{"formula": "In2 Mg1 S1 Se1 Te2", "sg": "P1", "xc": "PBEsol", "lowest optical phonon at the zone centre (negative if imaginary) [cm⁻¹]": 52.06}
{"formula": "InB3Sb2As2", "sg": "Cm", "xc": "PET-OMAD-S (machine-learned potential)", "lowest optical phonon at the zone centre (negative if imaginary) [cm⁻¹]": 55.81}
{"formula": "S5 Sr6 Te1", "sg": "C2/m", "case": "in the Ba6S5Te lattice", "xc": "HSE06", "lowest optical phonon at the zone centre (negative if imaginary) [cm⁻¹]": 45.22}
{"formula": "Ag1 Co2 La1", "sg": "P4/mmm", "xc": "r²SCAN", "lowest optical phonon at the zone centre (negative if imaginary) [cm⁻¹]": 50.30}
{"formula": "Tl2PdHgF6", "sg": "C2/m", "xc": "PBEsol", "lowest optical phonon at the zone centre (negative if imaginary) [cm⁻¹]": 20.01, "mean electronic relative permittivity": 4.278, "long-wavelength refractive index (mean over directions)": 2.068}
{"formula": "PbCd5S6", "sg": "R3", "case": "on the lattice of PbCd5Se6", "xc": "HSE06", "lowest optical phonon at the zone centre (negative if imaginary) [cm⁻¹]": 45.47}
{"formula": "ordered CaIn0.5Ga0.5N", "sg": "P4mm", "xc": "HSE06", "lowest optical phonon at the zone centre (negative if imaginary) [cm⁻¹]": 102.4}
{"formula": "Ba1 O3 Ti1", "sg": "R-3", "xc": "r²SCAN", "lowest optical phonon at the zone centre (negative if imaginary) [cm⁻¹]": 110.0, "mean electronic relative permittivity": 4.523, "long-wavelength refractive index (mean over directions)": 2.127, "birefringence (extraordinary less ordinary index)": -0.146, "observed": "Ba1 O3 Ti1 (P4mm): electronic permittivity 5.8 (from n squared), refractive index 2.49 (at 514 nm), size of the birefringence 0.097 (single crystal, at 450 nm)"}
{"formula": "Cd2 Mg1 O3 S1 Zn1", "sg": "Pm", "xc": "HSE06", "lowest optical phonon at the zone centre (negative if imaginary) [cm⁻¹]": 66.28}
{"formula": "Al1 In1 O4 Zn1", "sg": "Imma", "xc": "PBEsol", "lowest optical phonon at the zone centre (negative if imaginary) [cm⁻¹]": 97.84, "mean electronic relative permittivity": 4.126, "mean lattice thermal conductivity at 300 K [W/(m K)]": 13.02, "mean lattice thermal conductivity at 300 K with a single isotope of each element [W/(m K)]": 13.13, "long-wavelength refractive index (mean over directions)": 2.031}
{"formula": "Al1 Cu2 Ti1", "sg": "Fm-3m", "case": "biaxially strained by +2% in the (110) plane, cell otherwise fixed", "xc": "PET-OMAD-S (machine-learned potential)", "lowest optical phonon at the zone centre (negative if imaginary) [cm⁻¹]": 113.3}
{"formula": "Ba1 Ga3 In1", "sg": "I-4m2", "case": "biaxially strained by +3% in the (001) plane, cell otherwise fixed", "xc": "HSE06", "lowest optical phonon at the zone centre (negative if imaginary) [cm⁻¹]": 43.34}
{"formula": "Sn1 Ti2 Zn1", "sg": "P4/mmm", "xc": "PET-MAD-S 1.6 (machine-learned potential)", "lowest optical phonon at the zone centre (negative if imaginary) [cm⁻¹]": 140.5}
{"formula": "Ag1 In1 Sn1", "sg": "Ima2", "xc": "PBEsol", "lowest optical phonon at the zone centre (negative if imaginary) [cm⁻¹]": 45.79, "electron-phonon coupling constant λ": 0.689, "electrons' mean free path at 300 K [nm]": 7.233}
{"formula": "chalcopyrite CuInSe2", "sg": "I-42d", "xc": "r²SCAN", "lowest optical phonon at the zone centre (negative if imaginary) [cm⁻¹]": 57.93, "mean lattice thermal conductivity at 300 K [W/(m K)]": 7.406, "lattice thermal conductivity across the c axis at 300 K [W/(m K)]": 7.449, "mean lattice thermal conductivity at 300 K with a single isotope of each element [W/(m K)]": 7.446, "observed": "thermal conductivity 0.086 W/(cm K) (273 K), thermal conductivity 0.086 W/(cm K) (chalcopyrite)"}
{"formula": "In3AlN4", "sg": "Amm2", "xc": "r²SCAN", "lowest optical phonon at the zone centre (negative if imaginary) [cm⁻¹]": 85.87, "mean lattice thermal conductivity at 300 K [W/(m K)]": 62.93, "mean lattice thermal conductivity at 300 K with a single isotope of each element [W/(m K)]": 63.45}
{"formula": "wolframite-type MgMoO4", "case": "at 4 GPa", "xc": "r2SCAN+D3(BJ)", "lowest optical phonon at the zone centre (negative if imaginary) [cm⁻¹]": 124.5, "mean electronic relative permittivity": 4.557, "long-wavelength refractive index (mean over directions)": 2.135, "observed": "MgMoO4 (C2/m) at ambient pressure: refractive index 1.82 (powder, at 589 nm, least principal value, grain immersion in white light)"}
{"formula": "Pt1 Si2 Zr2", "sg": "Immm", "xc": "SevenNet-0 (machine-learned potential)", "lowest optical phonon at the zone centre (negative if imaginary) [cm⁻¹]": 88.69}
{"formula": "Au1 In1 Ni2 Sn2", "sg": "P-4m2", "xc": "HSE06", "lowest optical phonon at the zone centre (negative if imaginary) [cm⁻¹]": 71.02}
{"formula": "P1 Si2 Ti6", "sg": "P-62m", "xc": "PBEsol", "lowest optical phonon at the zone centre (negative if imaginary) [cm⁻¹]": 166.6, "resistivity from phonons at 300 K (in the basal plane) [μΩ cm]": 57.24, "resistivity from phonons at 300 K (along c) [μΩ cm]": 14.30, "electron-phonon coupling constant λ": 0.143, "electrons' mean free path at 300 K [nm]": 10.23}
{"formula": "WMn2Ga", "sg": "Fm-3m", "xc": "HSE12", "lowest optical phonon at the zone centre (negative if imaginary) [cm⁻¹]": 148.1}
{"formula": "ordered Cs0.5Li0.5Cl", "sg": "P4/nmm", "xc": "PBEsol", "lowest optical phonon at the zone centre (negative if imaginary) [cm⁻¹]": 33.15}
{"formula": "ordered In0.5Al0.5P0.5Sb0.5", "sg": "P2221", "xc": "LDA", "lowest optical phonon at the zone centre (negative if imaginary) [cm⁻¹]": 47.42}
{"formula": "NiAs-type ScTe", "sg": "P63/mmc", "case": "-1% biaxial strain in the (11-20) plane", "xc": "HSE06", "lowest optical phonon at the zone centre (negative if imaginary) [cm⁻¹]": 123.8}
{"formula": "Au1 Zn5", "sg": "P-62m", "case": "(0001) plane strained biaxially by -0.5%", "xc": "r²SCAN", "lowest optical phonon at the zone centre (negative if imaginary) [cm⁻¹]": 84.71}
{"formula": "Al1 Fe3", "sg": "Fm-3m", "case": "biaxially strained by +3.6% in the (111) plane, cell otherwise fixed", "xc": "MEAM (force field)", "lowest optical phonon at the zone centre (negative if imaginary) [cm⁻¹]": 199.9}
{"formula": "O8 Si3 W1", "sg": "Immm", "xc": "r²SCAN", "lowest optical phonon at the zone centre (negative if imaginary) [cm⁻¹]": 217.3}
{"formula": "Al1 O6 Sr2 Zr1", "sg": "Fm-3m", "xc": "PBEsol", "lowest optical phonon at the zone centre (negative if imaginary) [cm⁻¹]": 42.00, "electron-phonon coupling constant λ": 0.153, "electrons' mean free path at 300 K [nm]": 6.615}
{"formula": "MgZn5O6", "sg": "P-3m1", "case": "-0.5% uniaxial strain along [0001]", "xc": "PBEsol", "lowest optical phonon at the zone centre (negative if imaginary) [cm⁻¹]": 66.73}
{"formula": "ordered Cd0.25Hg0.25Zn0.5Te", "sg": "Cm", "case": "under uniaxial strain of -1% in the [100] direction", "xc": "PET-OMat-S (machine-learned potential)", "lowest optical phonon at the zone centre (negative if imaginary) [cm⁻¹]": 24.47}
{"formula": "Ga1 Li1 S1 Se1", "sg": "I212121", "case": "biaxially strained by +1.5% in the (001) plane, cell otherwise fixed", "xc": "r²SCAN", "lowest optical phonon at the zone centre (negative if imaginary) [cm⁻¹]": 91.37, "mean electronic relative permittivity": 4.923, "long-wavelength refractive index (mean over directions)": 2.219}
{"formula": "ordered Fe4CoSn0.5Si0.5", "sg": "I4/mmm", "xc": "PBEsol", "lowest optical phonon at the zone centre (negative if imaginary) [cm⁻¹]": 128.0}